DFT results

At the r²SCAN level, Ni2Pd3CoSi3 (I-4m2, tetragonal) (external pressure of 6 GPa) shows a unit cell dimension a of 3.884 angstrom, a cell length c of 16.42 angstrom, a calculated density of 7.776 g/cm3, an average nearest-neighbor distance of 2.369 angstrom, a shortest Si–neighbor distance in the first coordination shell of 2.365 angstrom and a maximum distance from Si to its first-shell neighbors of 2.382 angstrom. According to PBEsol, Rh2O3(III)-type indium oxide (strained +0.75% in shear between [100] and [001]) has a strain energy per atom of 0.156 meV/atom and a stress in shear of 0.553 GPa. At the HSE06 level, Sn2SbVO6 (Amm2, orthorhombic) shows a calculated band gap of 1.86 eV. According to HSE06@PBE, SnSi5C6 (P3m1, trigonal) has a calculated band gap of 1.60 eV. According to PBEsol, NiCoFe2B2 (Pma2, orthorhombic) has a mean atomic volume of 8.5 A^3/atom. According to PBEsol, CsCl-type rubidium chloride (-1.2% isotropic strain within the (110) plane) (remark: without LO-TO splitting) has a highest Γ-point phonon frequency of 114 cm-1. Experiment gives RbCl (Fm-3m) a highest zone-centre phonon of 118 cm⁻¹ (film, far-infrared transmission). According to optB88-vdW, SnSi2Ge3 (Imm2, orthorhombic) (+1% [001] uniaxial strain) has a mean atomic volume of 24.7 A^3/atom. At the HSE06@PBE level, Ga3NO3 (R-3m) shows a calculated minimum vertical band gap of 3.052 eV. At the PET-OMAD-S+D3(BJ) (machine-learned potential) level, ScMgKN2 (P-4m2, tetragonal) (+2.4% [001] uniaxial strain) (remark: without LO-TO splitting) shows a highest Γ-point phonon frequency of 525 cm-1. According to LDA, rocksalt yttrium arsenide (Fm-3m, cubic) has a mean atomic volume of 23.1 A^3/atom. As measured, it has a volume of 24.21 Å³/atom (diffraction). According to r²SCAN, WAsI (P-6m2) has a DOS at E_F of 1.046 states/eV per atom. At the GLLB-SC level, 6H-SiC (P63mc) (+1.5% biaxial strain in the (0001) plane) shows a CBM effective mass of 0.47 m_e. Experiment gives unstrained SiC (6H, P63mc) an electron mass of 0.69 m_e. At the PBEsol level, a two-dimensional (2D) nanosheet of hafnium ditelluride shows an average nearest-neighbor distance of 2.861 angstrom, a thickness between the outermost atoms of 3.575 angstrom, a unit cell dimension a of 3.870 angstrom and an average Te-site bond length (3 nearest neighbors) of 2.861 angstrom. At the PET-OMat-S (machine-learned potential) level, marcasite-type nickel diarsenide (+2.4% [010] uniaxial strain) shows a softest optical mode frequency at q = 0 (negative if unstable) of 122.3 cm-1. At the HSE06 level, a two-dimensional (2D) nanosheet of ordered WTe1.5S0.5 (remark: doubtful) shows a CBM depth below vacuum of 3.71 eV. At the PBE level, Ni2Si (Fm-3m) shows a B_0 of 166 GPa. As measured, Ni2Si (orthorhombic Pbnm, Pnma) has a bulk modulus of 147 GPa (x-ray diffraction). At the PBE+D3(BJ) level, Sn3S2Se4 (P3m1, trigonal) (-0.75% [1-100] uniaxial strain) (remark: doubtful) shows a CBM effective mass of 0.30 m_e. According to r²SCAN, Cu2CsCl3 (Cmcm, orthorhombic) (remark: doubtful) has a harmonic average of the effective mass of holes over crystal directions of 4.094 m_e. According to BLYP, In3As2Sb (Imm2, orthorhombic) has a formation energy per atom of -0.26 eV/atom. At the MACE-MPA-0 (machine-learned potential) level, In2GaNAs2 (P3m1) shows a mean atomic volume of 22.6 A^3/atom. According to PBEsol, AlSc5N6 (P31m, trigonal) has a C13 of 105.2 GPa, a C33 of 285.3 GPa, a C44 of 132.8 GPa, a Poisson's ratio from the Hill-averaged bulk and shear moduli of 0.320, a longitudinal sound speed in the polycrystalline material of 8.495 km/s and a transverse acoustic velocity v_T in polycrystalline form of 4.370 km/s. According to PBEsol, rock-salt ScN (Fm-3m) (-2.25% biaxial strain in the (001) plane, other dimensions held) has a softest optical mode frequency at q = 0 (negative if unstable) of 292.5 cm-1. According to r²SCAN, ordered Ca0.5Sr0.5TiO3 (P4/mmm, tetragonal) (external pressure of 3 GPa) has a CBM effective mass of 0.59 m_e. At the rev-vdW-DF2 level, ZrSnPtSe6 (R3) (+0.8% biaxial strain in the (0001) plane) shows a strain energy per atom of 0.884 meV/atom and an average in-plane normal stress (+ tensile, − compressive) of 0.725 GPa.